Calculations on an In-for-Si substitution (InSi) in a sheet of silicon disulfide (substituted fraction x = 1/8) with HSEsol (remark: doubtful) yield an electron affinity χ of 6.79 eV.
With DFT (PBEsol), we obtain for a Sr-for-La substitution (SrLa) (next to 3 Au and 4 Pt) in intermetallic La2PtAu in Amm2 (with 12.5% strontium) an electronic DOS in a window of about ±0.4 eV centered on the Fermi energy of 0.748 states/eV per atom.
With DFT (PBEsol), we obtain for α-zirconium (10-11) (12.1-Å-thick slab) a surface energy per unit area of 1.73 J/m^2. As measured, Zr (α (hcp), P63/mmc) has a mean surface energy of 1.9 J/m².
With DFT (PBEsol), we obtain for silver chloride (10-10) in P63mc (7.3-Å-thick slab) a mean nearest-neighbour distance of 2.482 Å, an extent of the slab's atomic coordinates along the surface normal of 3.699 Å and a closest atom–atom distance of 2.429 Å.
Calculations on a neutral O monovacancy (VO) (site 2 of 2) in lead metastannate in Cmcm (calculated in a cell of 30 atoms) with r2SCAN+D3(BJ) yield a mean outward relaxation of the nearest neighbours around the defect of 0.007 Å and a maximum host-atom displacement of 0.285 Å.
With DFT (PBEsol), we obtain for body-centered cubic tantalum (111) (5.7-Å-thick slab) a surface energy per unit area of 2.99 J/m^2. As measured, Ta (bcc, Im-3m) has a mean surface energy of 2.9 J/m² (best value, extrapolated to 0 K).
With DFT (PBE), we obtain for a Pt-for-Pd substitution (PtPd) in PdNiSi (palladium nickel silicide) in P-62m (with 16.7% platinum) an electronic DOS in a window of about ±0.4 eV centered on the Fermi energy of 0.231 states/eV per atom.
With DFT (PBE), we obtain for the (10-10) surface of 2H-SiC in P63mc (13.3 Å film, hydrogen-capped) (remark: doubtful: it includes the strain energy of another functional's geometry) a surface energy referenced to the bulk and molecular H2 of -0.071 J/m^2.
Calculations on Au4N3F3 (100) in C2 (9.0-Å-thick slab) with RPBE+D3 yield an electron affinity χ of 5.06 eV.
Calculations on a two-dimensional structure of MoReS4 (molybdenum rhenium sulfide) in Cm (2L) with PBE+D3(BJ) yield a mean nearest-neighbour distance of 2.387 Å, a thickness between the outermost atoms of 9.316 Å and an avg. interlayer spacing of 6.027 Å.
With PBEsol+D3, we obtain for the (010) surface of CaPbF4 in P21/m (5.6 Å film) (remark: doubtful: it includes the strain energy of another functional's geometry) a surface energy per unit area of 0.75 J/m^2.
With WC, we obtain for a two-dimensional structure of MnPtSe4 (manganese platinum selenide) an ionization potential of 5.32 eV.
Calculations on a (11-20)-oriented slab of palladium monotelluride (roughly 10 Å in thickness, outermost Pd sites occupied by Pt) with hybrid DFT (HSE06) yield a calculated energy gap of 0.00 eV.
Calculations on intermetallic TaW (010) in Cmmm (6.9-Å-thick slab) with DFT (PBE) yield an E_vac − E_F of 4.80 eV.
With DFT (PBEsol), we obtain for SrLiNaGeS4 in I-4 a B_0 of 40 GPa.
Calculations on In6Se3TeS2 in Cm with r2SCAN+rVV10 yield a volume of 29.6 A^3/atom.
With r2SCAN+rVV10, we obtain for a P-for-O substitution (PO) (2-fold site) in PbSrNb2O6 (lead strontium niobium oxide) in Cmmm (substituted fraction x = 1/18) an electronic DOS in a window of about ±0.4 eV centered on the Fermi energy of 0.284 states/eV per atom.
With SCAN, we obtain for a Br-for-Te substitution (BrTe) (site 3 of 3) in PtSnS2Te2 in Cm (substituted fraction x = 1/8) (remark: doubtful) a total magnetic moment per cell of 0.222 μB and a largest atomic spin magnetic moment of 0.062 μB.
With DFT (r2SCAN), we obtain for a Ge-for-In substitution (GeIn) in SbIn2Bi3 in P-6m2 (substituted fraction x = 1/8) an electronic DOS in a window of about ±0.4 eV centered on the Fermi energy of 0.540 states/eV per atom.
With DFT (LDA), we obtain for a neutral Se monovacancy (VSe) (site 1 of 3) in Ga4Se3S in P3m1 (32-site supercell, all Δμ = 0 relative to the elemental phases) (remark: doubtful: it includes the strain energy of another functional's geometry) a formation enthalpy of 3.02 eV.
With DFT (LDA), we obtain for the (100) face of Hf3WO8 (hafnium tungsten oxide) in Cmmm (10.2-Å-thick slab) (remark: doubtful: it includes the strain energy of another functional's geometry) a surface energy per unit area of 1.52 J/m^2.
Calculations on ilmenite-type lithium niobate (0001) (9.5-Å-thick slab) with DFT (r2SCAN) yield an electron affinity χ of 2.54 eV. Measurements on LiNbO3 (R3c) find an electron affinity of 1.5 eV.
With HSE06@PBE, we obtain for Ge substituting for Si in FeSi-type RuSi in P213 (1 in 16) a calculated largest gap near E_F of 0.479 eV and a calculated occupied-unoccupied gap of 0.479 eV. As measured, undoped RuSi (P213) has a band gap of 0.31 eV (activated resistivity).
Calculations on AlIn4PAs4 in Imm2 with vdW-DF (remark: doubtful: it includes the strain energy of another functional's geometry) yield a formation enthalpy of -0.29 eV per atom.
With DFT (PBE), we obtain for a neutral Ge-on-Ir antisite defect (GeIr) in IrPd2NiGe2 (iridium palladium nickel germanide) in P-4m2 (24-site supercell, all Δμ = 0 relative to the elemental phases) a formation enthalpy of 1.49 eV.
With DFT (PBE), we obtain for BaMnGe (barium manganese germanide) in P4/nmm (remark: doubtful: it includes the strain energy of another functional's geometry) a formation enthalpy of -0.22 eV per atom.
Calculations on hexagonal lanthanum chloride (0001) in P63/m (8.7-Å-thick slab) with DFT (r2SCAN) yield an electron affinity χ of 3.13 eV.
Calculations on CoMnSeTe in P3m1 with DFT (PBE) yield a cell length a of 3.977 Å, a c of 5.461 Å, a crystallographic density D_x of 7.115 g cm⁻³ and a mean nearest-neighbour distance of 2.599 Å.
With DFT (PBEsol), we obtain for the (11-20) surface of CuPt-ordered GaAlAs2 in R3m (6.0 Å film) an ionization potential of 5.20 eV.
With PBE+D3(BJ), we obtain for a two-dimensional structure of 1T-tin diselenide (3L) an electron affinity χ of 5.24 eV. Experimentally, SnSe2 (P-3m1) has an electron affinity of 5.18 eV (n-type).
Calculations on perovskite barium zirconium sulfide (100) in Pnma (7.1-Å-thick slab) with HSE06@PBE yield an ionization potential of 6.58 eV.
Calculations on WTiRu2O8 in Cmm2 with DFT (PBE) yield a cell length a of 6.706 Å, a unit-cell edge length b of 6.781 Å and a c of 5.740 Å.